monoclinic Ag<sub>2</sub>HgSnSTe<sub>3</sub> (Cm, #8), at 6 gigapascals by HSE06 -> theoretical minimum direct band gap 1.056 eV
TlSbS3 (Cmc21) by HSE06+D3(BJ) -> mean atomic volume 23.0 Å^3/atom
monoclinic SnMoS<sub>4</sub> (Pm, #6) by rVV10 (remark: without LO-TO splitting) -> highest phonon wavenumber at q = 0 (without LO–TO splitting) 359 cm⁻¹
α-PbO2-type stannic oxide by HISS -> theoretical E<sub>g</sub> 4.65 eV; vs measured: SnO2 (Pbcn): band gap = 3.74 eV (film, optical transmission)
orthorhombic CaZn<sub>3</sub>S<sub>4</sub> (Amm2, #38) by PBEsol -> ε(0) 9.1
orthorhombic titania (TiO<sub>2</sub>) (Pnma, #62) by r2SCAN+D3(BJ)-ATM -> mean atomic volume 9.7 Å^3/atom; vs measured: volume = 11.43 Å³/atom (diffraction)
triclinic Lu<sub>3</sub>CuO<sub>6</sub> (P-1, #2) by r2SCAN+rVV10 -> mean atomic volume 12.1 Å^3/atom
CuSiO3 (Pmma) by PET-OMat-S+D3(BJ) (machine-learned potential) (remark: not the ground state) -> lowest ω<sub>opt</sub>(Γ) (< 0 if imaginary) 72.81 cm⁻¹